First-principles data

Q: What does PBEsol give for Al₃BAs₄ [R3m]?
A: The ρ is 3.942 g/cm³, the average nearest-neighbor distance is 2.312 angstrom, the a is 3.859 angstrom, the lattice parameter c is 38.36 angstrom and the avg. NN distance at the Al site (4 neighbors) is 2.417 angstrom.

Q: What does PBEsol give for VWTaC₃ [P3m1]?
A: The ρ is 12.47 g/cm³, the average nearest-neighbor distance is 2.141 angstrom, the a is 3.055 angstrom, the lattice parameter c is 7.443 angstrom and the avg. NN distance at the V site (6 neighbors) is 2.110 angstrom.

Q: What does PBE give for In₂Bi [Fd3̄m]?
A: The ρ is 8.171 g/cm³, the average nearest-neighbor distance is 3.340 angstrom, the a is 8.934 angstrom and the avg. NN distance at the In site (6 neighbors) is 3.159 angstrom.

Task: estimate the PBEsol result for MoSb₂ [Pnnm].
Answer: ρ 8.240 g/cm³, average nearest-neighbor distance 2.692 angstrom, a 6.306 angstrom, lattice constant b 6.852 angstrom, lattice parameter c 3.167 angstrom and avg. NN distance at the Mo site (6 neighbors) 2.708 angstrom

Task: estimate the PBEsol result for LuPtSn₂ [P4/mmm].
Answer: ρ 12.29 g/cm³, a 4.407 angstrom, lattice parameter c 4.226 angstrom and avg. NN distance at the Sn site (12 neighbors) 3.074 angstrom

Task: estimate the PBE result for NbGe₂ [I4/mmm] (started as MoSi2 type).
Answer: ρ 7.993 g/cm³, average nearest-neighbor distance 2.780 angstrom, a 3.398 angstrom, lattice parameter c 8.568 angstrom and minimum Nb–neighbor distance d_min 2.780 angstrom
Experimentally, NbGe2 (CrSi2 type, P6222) has a density of 8.295 g/cm³ (X-ray density).

Q: What does PBE give for Co₂MnGe [Fm3̄m]?
A: The ρ is 8.659 g/cm³, the average nearest-neighbor distance is 2.482 angstrom, the a is 5.731 angstrom and the avg. NN distance at the Ge site (8 neighbors) is 2.482 angstrom.
When Co2MnGe (Fm-3m) is measured, a = 5.743 Å (L2_1 Heusler, bulk).

Task: estimate the PBEsol result for In₂Cu [I4/mcm] (at 20 GPa).
Answer: ρ 10.05 g/cm³, average nearest-neighbor distance 2.600 angstrom and minimum Cu–neighbor distance d_min 2.494 angstrom

Q: What does PBE give for Sc5Ga2N7 [R-3m]?
A: The ρ is 4.973 g/cm³, the average nearest-neighbor distance is 2.217 angstrom, the a is 3.166 angstrom, the lattice parameter c is 53.35 angstrom and the avg. NN distance at the Ga site (6 neighbors) is 2.185 angstrom.

Task: estimate the rev-vdW-DF2 result for TiZr₂Se₆ [R3̄].
Answer: ρ 5.433 g/cm³, average nearest-neighbor distance 2.611 angstrom, a 6.390 angstrom, lattice parameter c 18.26 angstrom and avg. NN distance at the Zr site (6 neighbors) 2.683 angstrom

Task: estimate the LDA result for ScBAl₂N₄ [P3m1].
Answer: ρ 3.422 g/cm³, average nearest-neighbor distance 1.779 angstrom, a 3.058 angstrom, lattice parameter c 19.86 angstrom and avg. NN distance at the B site (4 neighbors) 1.744 angstrom

Q: What does LDA give for MgBe₂As₂ [P3̄m1]?
A: The ρ is 4.162 g/cm³, the average nearest-neighbor distance is 2.363 angstrom, the a is 3.737 angstrom, the lattice parameter c is 6.341 angstrom and the avg. NN distance at the As site (4 neighbors) is 2.278 angstrom.
When MgBe2As2 (P-3m1) is measured, a = 3.781 Å (Guinier powder X-ray diffraction).

Q: What does rev-vdW-DF2 give for PbMgSSe [Amm2]?
A: The ρ is 5.725 g/cm³, the average nearest-neighbor distance is 2.688 angstrom, the a is 4.191 angstrom, the lattice constant b is 4.010 angstrom, the lattice parameter c is 11.82 angstrom and the avg. NN distance at the Mg site (5 neighbors) is 2.833 angstrom.

Task: estimate the PBE result for rock salt ZrC [Fm3̄m].
Answer: ρ 6.574 g/cm³, average nearest-neighbor distance 2.354 angstrom, a 4.707 angstrom and avg. NN distance at the Zr site (6 neighbors) 2.354 angstrom
When it is measured, the density is 6.56 g/cm³ (fcc) and a = 4.696 Å (polycrystal, 97.3% dense, XRD with Si internal standard).

Q: What does PBEsol give for PtPb₄ [Ccce]?
A: The ρ is 12.69 g/cm³, the average nearest-neighbor distance is 2.877 angstrom, the a is 6.662 angstrom, the lattice constant b is 12.09 angstrom, the lattice parameter c is 6.657 angstrom and the avg. NN distance at the Pb site (2 neighbors) is 2.886 angstrom.

Task: estimate the PBE result for wurtzite InAs [P6₃mc].
Answer: ρ 5.316 g/cm³, average nearest-neighbor distance 2.678 angstrom, a 4.368 angstrom, lattice parameter c 7.174 angstrom and avg. NN distance at the In site (4 neighbors) 2.680 angstrom
Experiment gives it a = 4.274 Å (wurtzite). Experiment gives InAs (cubic, F-43m) a density of 5.667 g/cm³ (300 K).

Q: What does PBEsol give for wurtzite CdTe [P63mc]?
A: The ρ is 5.821 g/cm³, the average nearest-neighbor distance is 2.811 angstrom, the a is 4.585 angstrom, the lattice parameter c is 7.520 angstrom and the avg. NN distance at the Te site (4 neighbors) is 2.812 angstrom.
Experiment gives it a density of 5.9 g/cm³ (wurtzite, 300 K) and a = 4.6, c = 7.5 Å (wurtzite).

Task: estimate the PBEsol result for Fe3Co2Pt [P4/mmm].
Answer: ρ 11.20 g/cm³, average nearest-neighbor distance 2.465 angstrom, a 2.722 angstrom, lattice parameter c 9.621 angstrom and avg. NN distance at the Pt site (14 neighbors) 2.782 angstrom

Q: What does PBEsol give for Cu₃In₅Al [P3m1]?
A: The ρ is 7.494 g/cm³, the average nearest-neighbor distance is 2.629 angstrom and the avg. NN distance at the Cu site (8 neighbors) is 2.668 angstrom.

Task: estimate the PBEsol result for Ge₃Hf₂SnO₉ [P3m1].
Answer: ρ 6.729 g/cm³, average nearest-neighbor distance 2.000 angstrom, a 5.731 angstrom, lattice parameter c 7.266 angstrom and avg. NN distance at the Ge site (3 neighbors) 1.998 angstrom

Task: estimate the PBEsol result for PtPdSi [F4̄3m] (+3% biaxial strain in the (001) plane).
Answer: ρ 11.70 g/cm³, average nearest-neighbor distance 2.478 angstrom, shortest Pd–X distance (X in the first shell) 2.478 angstrom, longest Pd–X distance (X = first-shell neighbor) 2.478 angstrom and strain component in the direction normal to (001) -2.926 %

Task: estimate the r2SCAN result for CoAgAl [F4̄3m] (remark: not the ground state).
Answer: ρ 6.179 g/cm³, average nearest-neighbor distance 2.567 angstrom, a 5.928 angstrom and avg. NN distance at the Ag site (8 neighbors) 2.567 angstrom

Task: estimate the PBE result for B1 CaTe.
Answer: ρ 4.253 g/cm³, average nearest-neighbor distance 3.199 angstrom, a 6.398 angstrom and avg. NN distance at the Ca site (6 neighbors) 3.199 angstrom
In the lab, it shows a density of 4.33 g/cm³ (B1) and a = 6.363 Å (powder, X-ray diffraction).

Task: estimate the PBEsol result for Sc₂Hf₃C₄B [R3m].
Answer: ρ 8.970 g/cm³, average nearest-neighbor distance 2.294 angstrom, a 3.265 angstrom, lattice parameter c 41.16 angstrom and avg. NN distance at the B site (6 neighbors) 2.452 angstrom

Task: estimate the r2SCAN result for Ca₂TiZrO₆ [P4/mmm].
Answer: ρ 4.121 g/cm³, average nearest-neighbor distance 2.127 angstrom, a 5.625 angstrom, lattice parameter c 4.014 angstrom and avg. NN distance at the Ca site (12 neighbors) 2.822 angstrom

Q: What does PBEsol give for SrCaPt₃O₈ [R3m]?
A: The ρ is 7.900 g/cm³, the average nearest-neighbor distance is 2.071 angstrom, the a is 6.279 angstrom, the lattice parameter c is 15.53 angstrom and the avg. NN distance at the Pt site (6 neighbors) is 2.029 angstrom.

Q: What does PBEsol give for NiN₂O₆ [Pa3̄]?
A: The ρ is 3.053 g/cm³, the average nearest-neighbor distance is 1.344 angstrom, the a is 7.352 angstrom and the avg. NN distance at the Ni site (6 neighbors) is 2.043 angstrom.
Experimentally, it has a = 7.31 Å (diffraction).

Task: estimate the PBEsol result for Li₂NiMn₃O₈ [R3m].
Answer: ρ 4.562 g/cm³, average nearest-neighbor distance 1.883 angstrom, a 5.670 angstrom, lattice parameter c 14.33 angstrom and avg. NN distance at the Ni site (4 neighbors) 1.914 angstrom

Task: estimate the PBEsol result for Ga₂Se₃ [R3̄c].
Answer: ρ 5.870 g/cm³, average nearest-neighbor distance 2.527 angstrom, a 6.486 angstrom, lattice parameter c 17.54 angstrom and avg. NN distance at the Se site (4 neighbors) 2.599 angstrom

Task: estimate the PBEsol result for ZrGeO4 [Cmmm].
Answer: ρ 5.676 g/cm³, average nearest-neighbor distance 1.945 angstrom, a 6.542 angstrom, lattice constant b 6.675 angstrom, lattice parameter c 3.053 angstrom and avg. NN distance at the Zr site (6 neighbors) 2.071 angstrom

Task: estimate the PBEsol result for pyrite CoS₂.
Answer: ρ 5.207 g/cm³, a 5.394 angstrom and avg. NN distance at the S site (3 neighbors) 2.233 angstrom
Measurements on it find a density of 4.82 g/cm³ (cattierite, natural mineral, minor Ni and Fe) and a = 5.536 Å (single crystal).

Q: What does PBEsol give for Zr₄AlGe [P6̄m2]?
A: The ρ is 6.622 g/cm³, the average nearest-neighbor distance is 2.817 angstrom, the a is 4.839 angstrom, the lattice parameter c is 5.744 angstrom and the avg. NN distance at the Ge site (11 neighbors) is 2.996 angstrom.